Computed values

Within DFT (PBE), HfZrO$_4$ (No. 115) (+1.2% biaxial strain in the (001) plane) is found to have a calculated minimum direct band gap of 4.169 eV.
Within PBE0@PBE, WMoO$_6$ (No. 103) (-2.25% biaxial strain in the (001) plane, other dimensions held) is found to have a calculated minimum direct band gap of 3.236 eV.
Within RPBE, Ruddlesden-Popper Sr$_2$TiO$_4$ (at 6 GPa) is found to have a calculated minimum direct band gap of 2.273 eV.
Within TASK, KInS$_2$ (No. 166) (+1.5% biaxial strain in the (0001) plane, other dimensions held) is found to have a calculated minimum direct band gap of 3.506 eV.
CdI2-type MgI$_2$ (+2.4% biaxial strain in the (0001) plane) was studied in PBE+D3 (remark: doubtful), where its calculated minimum direct band gap equals 3.345 eV.
A 2D sheet of Hf$_2$TiSnS$_8$ (+1.5% uniaxial strain in its plane, at right angles to a shortest lattice vector, other dimensions held) was studied in HSEsol, where its calculated minimum direct band gap equals 1.764 eV.
GaAlN$_2$ (No. 6) was studied in r2SCAN meta-GGA, where its calculated minimum direct band gap equals 3.409 eV.
Within HSE06 hybrid DFT, Cd$_3$Hg$_3$Se$_2$Te$_4$ (No. 156) is found to have a calculated minimum direct band gap of 0.386 eV.
Within HSE06 hybrid DFT, GeY$_3$SbS$_7$ (No. 156) (on the lattice of GeBi3SbS7) is found to have a calculated minimum direct band gap of 1.816 eV.
Within DFT (PBE), In$_2$Ga$_2$Se$_3$Te (No. 8) (+3% biaxial strain in the (100) plane, other dimensions held) is found to have a calculated minimum direct band gap of 0.243 eV.
SiSn (P63mc) was studied in HSE06 hybrid DFT, where its calculated minimum direct band gap equals 0.658 eV.
Within PBE0@PBE, a 2D sheet of ZrSe$_2$ (+2.4% uniaxial strain along a shortest lattice vector) is found to have a calculated minimum direct band gap of 2.623 eV.
Within PBE+rVV10L, a sheet of In5GaSe6 (+1% biaxial strain in its plane) is found to have a calculated minimum direct band gap of 1.615 eV.
Sc$_2$GeSb$_2$Se$_7$ (No. 164) was studied in HSE06 hybrid DFT, where its calculated minimum direct band gap equals 0.767 eV.
Al$_2$PAs (No. 156) (at 1.5 GPa) was studied in DFT-LDA, where its calculated minimum direct band gap equals 1.860 eV.
In the lab, AlSb (F-43m) shows a smallest direct gap of 2.3 eV. cubic AlSb was studied in PBE+D3(BJ), where its calculated minimum direct band gap equals 1.577 eV.